Crystal, Symmetry, System, Method, Result, expt.
orthorhombic HfWTi2O8, "Cmm2, #35", -, DFT (PBEsol), lattice constant a 6.595 Å; lattice constant b 6.705 Å; lattice constant c 6.043 Å, -
trigonal ordered MoS1.25Se0.75, "P3m1, #156", "W_{Mo} (site 1 of 4), 1 in 12", PBE+D3(BJ), lattice constant a 3.196 Å; lattice constant c 24.65 Å; mean distance from the doped site to its 6 nearest neighbours 2.463 Å; change in volume per atom 0.073 %, -
trigonal TiSi2C3, "P3m1, #156", "Ta_{Ti} (site 1 of 2), 1 in 8", DFT (PBEsol), lattice constant a 3.149 Å; lattice constant c 15.68 Å; mean distance from the doped site to its 4 nearest neighbours 2.022 Å; change in volume per atom 0.488 %, -
tetragonal TiGaAl, "I41md, #109", -, DFT (PBEsol), lattice constant a 3.897 Å; lattice constant c 24.12 Å, -
InAlAsSb, Pmm2, "Zn substituting for Al, 1 in 8", DFT (PBEsol), lattice constant a 4.274 Å; lattice constant b 4.330 Å; lattice constant c 6.136 Å; mean distance from the doped site to its 4 nearest neighbours 2.544 Å; change in volume per atom -0.393 %, -
Ga4Al4P3As5, Pm, -, DFT (PBEsol), lattice constant a 6.823 Å; lattice constant b 3.941 Å; lattice constant c 12.96 Å, -
tetragonal ordered Sn0.5Ge0.5S2, "I-4, #82", "Bi_{Ge}, 1 in 5", DFT (PBEsol), lattice constant a 5.684 Å; lattice constant c 9.708 Å; mean distance from the doped site to its 4 nearest neighbours 2.599 Å; change in volume per atom 2.827 %, -
triclinic ordered InP0.5As0.5, "P1, #1", -, r2SCAN meta-GGA, lattice constant a 4.246 Å; lattice constant b 7.353 Å; lattice constant c 7.357 Å; density 5.146 g/cm³; mean distance to the nearest neighbour 2.579 Å; mean distance from In to its 4 nearest neighbours 2.601 Å, -
rhombohedral ordered ZnS0.2Te0.8, "R3m, #160", "Ga_{Zn} (site 2 of 5), 1 in 20", r2SCAN meta-GGA, lattice constant a 4.254 Å; lattice constant c 51.52 Å; mean distance from the doped site to its 4 nearest neighbours 2.668 Å; change in volume per atom 0.774 %, -
MgZn4O5, R3m, -, DFT (PBE), lattice constant a 3.267 Å; lattice constant c 39.89 Å, -
rhombohedral BiSbSeTe2, "R3m, #160", -, PBE+D3(BJ), lattice constant a 4.255 Å; lattice constant c 29.28 Å; density 7.213 g/cm³; mean distance to the nearest neighbour 2.992 Å; mean spacing of the layers 9.761 Å, -
monoclinic ordered Cd0.5Zn0.5S0.75Se0.25, "Cm, #8", "Ga_{Cd} (next to 4 S), 1 in 8", DFT (PBEsol), lattice constant a 14.87 Å; lattice constant b 3.974 Å; lattice constant c 6.891 Å; mean distance from the doped site to its 4 nearest neighbours 2.420 Å; change in volume per atom -0.274 %, -
2H-CuAlO2, P63/mmc, -, DFT (PBEsol), lattice constant a 2.857 Å; lattice constant c 11.34 Å; density 5.075 g/cm³; mean distance to the nearest neighbour 1.878 Å; shortest distance between two atoms 1.866 Å, "a = 2.863, c = 11.314 Å; CuAlO2 (rhombohedral, R-3m): density = 5.104 g/cm³ (X-ray)"
orthorhombic Pt3PdSi4, "Pmc21, #26", "Ga_{Pt} (site 1 of 3), 8.33% Ga", DFT (PBEsol), lattice constant a 3.603 Å; lattice constant b 11.91 Å; lattice constant c 5.559 Å; mean distance from the doped site to its 10 nearest neighbours 2.676 Å; change in volume per atom 0.653 %, -
tetragonal Pd5CdSe, "P4/mmm, #123", "Pt_{Pd} (11-fold site), 20% Pt", r2SCAN meta-GGA, lattice constant a 4.028 Å; lattice constant c 7.122 Å; mean distance from the doped site to its 11 nearest neighbours 2.812 Å; change in volume per atom 0.214 %, -
laitakarite (Bi4Se3), R-3m, under +0.8% of biaxial strain in the (0001) plane, PBE+D3(BJ), lattice constant a 4.310 Å; lattice constant c 39.03 Å, "unstrained Bi4Se3 (R-3m): a = 4.27, c = 39.9 Å (single crystal)"